Computed values

compound  symmetry  system  theory  remark  calculated band gap [eV]  expt.
In3Ga4AlAs8  Pm  +2% biaxial strain in the (010) plane  r2SCAN  doubtful: the gap is so narrow that the bands may be crossed or inverted  0.03  -
Sn2HfS6  -  sheet  PBEsol  -  0.94  -
AlAgMgSe3  Cm, no. 8  Cm order with 71% unlike pairs  r2SCAN+rVV10  -  1.30  -
NaClF  I4/mmm, no. 139  -0.8% biaxial strain in the (110) plane  mBEEF  -  2.72  -
CaSrF4  P4/mmm, no. 123  -3% biaxial strain in the (001) plane, other dimensions held  HSE06  -  9.28  -
SbCl5 (antimony pentachloride)  P63/mmc, no. 194  -  MS0  -  2.39  -
Cd3Mg3S4Se2  P3m1, no. 156  -  HSE06  -  2.36  -
ZnSn2BeTe4  C2/m, no. 12  -3% biaxial strain in the (001) plane  HSE06  -  0.00  -
rutile-type tantalum dioxide  -  -  TPSS  -  0.00  TaO2 (P42/mnm): band gap = 0.3 eV (film, spectroscopic ellipsometry)
Cr2FeGaN  P4/mmm  +1.2% biaxial strain in the (001) plane  PBEsol+SOC  -  0.00  -
CuV2Ge  Ama2, no. 40  -  r2SCAN-L  -  0.00  -
Ti5C4O  R-3m, no. 166  -  PBEsol  -  0.00  -
Cd4HgO5  C2/m  +2.4% biaxial strain in the (001) plane  PBEsol  -  0.00  -
C2H7NS  Cc  -  B1WC  -  4.91  -
PtNb2S4Se2  C2/m  -2.4% biaxial strain in the (010) plane  HSE06+D3(BJ)  -  0.00  -
Pd2Zn3  P-3m1  +3% biaxial strain in the (0001) plane  HSE06  -  0.00  -
stannite copper cadmium tin sulfide  -  +1% uniaxial strain along [100], other dimensions held  r2SCANh  -  1.01  unstrained Cu2CdSnS4 (I-42m): band gap = 1.38 eV
Sn3Cu6AgNi2  Imm2, no. 44  -  r2SCAN  -  0.00  -
Sb8S9  R-3m, no. 166  -0.8% uniaxial strain along [1-100]  r2SCAN+D3(BJ)  -  0.00  -
LuSiNO2  Imma, no. 74  -  LAK  -  2.97  -
Ti3TaCd2C2  P3m1  on the lattice of Ti3TaIn2C2  HISS+SOC  -  0.00  -
BiSbTe3  C2/m  -  HSE06  -  0.00  -
HgCu2GeOTe3  Cm, no. 8  -  PBEsol  -  0.00  -
C3H5AuClN  P21/m  -  DD-RSH-CAM  -  6.67  -